{"compound": "orthorhombic ordered In0.75Al0.125Ga0.125S", "space_group": "Amm2", "system": "biaxially strained by -2.4% in the (010) plane", "method": "HSE06@PBE", "calculated bandgap [eV]": 1.10}
{"compound": "trigonal In4Al2AsSb5", "space_group": "P3m1", "method": "SevenNet-0 (machine-learned potential)", "frequency of the lowest Γ-point optical mode (negative values denote imaginary frequencies) [1/cm]": 21.56}
{"compound": "orthorhombic RbKSe3", "space_group": "Cmc2_1", "method": "r²SCAN", "conduction-band effective mass [m₀]": 0.51}
{"compound": "trigonal Ga5AlP6", "space_group": "P3m1", "system": "-0.5% axial strain in the [1-100] direction", "method": "GFN1-xTB (tight binding)", "cell volume per atom [Å³/atom]": 22.3}
{"compound": "hexagonal WSSe", "space_group": "P-6m2", "system": "biaxially strained by -0.8% in the (0001) plane", "method": "PET-MAD-S 1.6+D3(BJ) (machine-learned potential)", "strain energy [meV per atom]": 1.990, "average in-plane stress (σ_xx + σ_yy)/2 (tensile > 0) [GPa]": -2.147}
{"compound": "KMoS2", "space_group": "P-1", "method": "SevenNet-l3i5 (machine-learned potential)", "remark": "doubtful", "formation enthalpy [eV atom⁻¹]": -0.88}
{"compound": "MoSe2", "system": "sheet", "method": "PBE", "electron work function [eV]": 5.01}
{"compound": "rhombohedral ordered Cd0.5Zn0.5Se", "space_group": "R3m", "method": "HSE06@PBE", "calculated bandgap [eV]": 1.42, "observed": "Cd0.5Zn0.5Se (alloy, F-43m): band gap 2.1 eV (experimental value quoted from Adachi's 2009 compilation)"}
{"compound": "rhombohedral WCu", "space_group": "R-3m", "method": "r²SCAN", "electronic density of states near the Fermi level (within about 0.2 eV) [states/eV per atom]": 0.590, "average Fermi velocity [10⁵ m/s]": 6.032}
{"compound": "rhombohedral ordered YIn0.5Ga0.5O3", "space_group": "R3", "system": "applied [1-100]–[0001] shear of +4.5%", "method": "HSE06@PBE", "calculated bandgap [eV]": 4.47}
{"compound": "trigonal Li2Cr6AgO12", "space_group": "P-3", "method": "PBE+U", "cell volume per atom [Å³/atom]": 10.1}
{"compound": "rhombohedral MoHfCN", "space_group": "R3m", "method": "MS2", "remark": "doubtful: it includes the strain energy of another functional's geometry", "formation enthalpy [eV atom⁻¹]": -0.77}